MgPd3In3 (R-3m, no. 166), neutral point defect Mg_In, 28-atom supercell, referenced to the pure elements | PET-OMat-S (machine-learned potential) | E_f -0.47 eV
Hg6ZnCd5Se4Te8 (Fmm2, no. 42) | HSE (remark: doubtful: it includes the strain energy of another functional's geometry) | ΔE_mix vs. Pmm2 Hg3Zn3Se2Te4 and Pmm2 Hg3Cd3Se2Te4 0.605 meV per atom
ScInS2 (P63/mmc), P substituting for S, 1 in 16 | r²SCAN (remark: doubtful: the cells may differ in a second way, such as a distortion that only some of them made, so their differences needn't come from the stated change) | energy of substitution 2.14 eV
NaPSe3 (C2/m), (110) surface, 12.0 Å film | WC | conduction band minimum below the vacuum level 4.16 eV
ordered In0.2Ga0.8N (Imm2, no. 44), point defect Si_N (next to 2 Ga and 2 In), site fraction 1/15 | r²SCAN | net magnetic moment of the simulation cell (spin only) 1 μ_B | maximum spin magnetic moment on a single atom 0.227 μ_B
Ni2Al5(001) slab (C2/c, no. 15), 6.6 Å thick film | HSE03 | calculated electronic band gap 0.00 eV
Au2GaSb (I-42d, no. 122) | GGA-PBEsol (remark: doubtful: the cell is unstable against strain in DFT) | elastic modulus C11 60.30 GPa | elastic modulus C12 70.29 GPa | elastic modulus C13 87.49 GPa | elastic modulus C33 228.9 GPa | elastic modulus C44 4.85 GPa
Ti2GaC (R-3m, no. 166), neutral point defect Ti_Ga, 28 atoms per supercell | HISS | DOS near E_F (about ±0.4 eV) 0.398 states/eV per atom
ordered SnS0.5Se0.5 (R3m, no. 160), point defect Ga_Sn (next to 3 S), site fraction 1/14 | rVV10 | unit-cell parameter a 4.059 Å | lattice parameter c 23.66 Å | doped-site bond distance d_avg, averaged over the 3 nearest neighbours 2.860 Å | ΔV/V (per-atom volumes) -1.489 %
Zr3Ir (Pm-3n, no. 223) | r²SCAN | formation energy from the elements -0.49 eV atom⁻¹
chalcopyrite copper gallium telluride | HSE | calculated largest energy gap near the Fermi level 1.379 eV | calculated electronic gap between occupied and empty levels 1.379 eV; vs measured: band gap 1.24 eV (at about 300 K)
Ti2Ni3Cu (P-3m1, no. 164) | PET-OMat-S (machine-learned potential) | G_VRH 40.88 GPa | Young's modulus (Voigt–Reuss–Hill average) 113.3 GPa | elastic modulus C11 243.0 GPa | elastic modulus C12 147.1 GPa | elastic modulus C13 107.4 GPa | elastic modulus C33 273.3 GPa
ordered In0.25Al0.75As (P-4m2, no. 115), neutral point defect V_Al (site 1 of 3), 32 atoms per supercell | HSE | calculated largest energy gap near the Fermi level 0.325 eV | calculated electronic gap between occupied and empty levels 0.000 eV
Zr3NbC2N2 (R-3m, no. 166), point defect W_Nb, site fraction 1/4 | WC (remark: doubtful: it includes the strain energy of another functional's geometry) | energy of substitution 1.32 eV
Fe5Pt4Pd (P2/m, no. 10) | GGA-PBEsol | DOS near E_F (about ±0.2 eV) 0.634 states/eV per atom | spin polarization near the Fermi level -37.36 % | G_VRH 107.7 GPa | Young's modulus (Voigt–Reuss–Hill average) 279.0 GPa | maximum spin magnetic moment on a single atom 2.922 μ_B | Poisson's ratio (Voigt–Reuss–Hill average) 0.295
ZrFe4P2 (P42/mnm, no. 136), neutral point defect V_P, 28-atom supercell, referenced to the pure elements | r²SCAN | E_f 3.32 eV
Y4ZnPdAu2Al8 (Cm, no. 8) | r²SCAN | calculated electronic band gap 0.00 eV
magnesium metasilicate post-perovskite, point defect Cr_Mg, site fraction 1/12 | GGA-PBEsol | energy of substitution 4.00 eV
NiAs-type titanium monoselenide, point defect Al_Ti, site fraction 1/18 | r²SCAN (remark: doubtful: the cells may differ in a second way, such as a distortion that only some of them made, so their differences needn't come from the stated change) | DOS near E_F (about ±0.4 eV) 0.751 states/eV per atom
MnPd2Au (P4/mmm, no. 123) | GGA-PBEsol | DOS near E_F (about ±0.4 eV) 0.500 states/eV per atom | spin polarization near the Fermi level 17.74 % | G_VRH 74.14 GPa | Young's modulus (Voigt–Reuss–Hill average) 195.5 GPa | elastic modulus C11 242.9 GPa | elastic modulus C12 133.9 GPa
ordered MgIn0.5Al1.5O4 (C2/m, no. 12), neutral point defect V_Al (6-fold site), 28-atom supercell, referenced to the pure elements | LAK (remark: doubtful: it includes the strain energy of another functional's geometry) | E_f 12.15 eV
Ti3Pt2Ga (P4/mmm), neutral Ga vacancy, 24-atom cell | HSE | DOS near E_F (about ±0.4 eV) 0.727 states/eV per atom
BaCaSb(100) slab (P4/nmm, no. 129), 12.3 Å thick film | r²SCAN | surface energy 0.44 J/m^2
SbTe (P-3m1, no. 164), point defect Mn_Sb (site 1 of 3), site fraction 1/18 | rVV10 (remark: doubtful) | energy of substitution 0.57 eV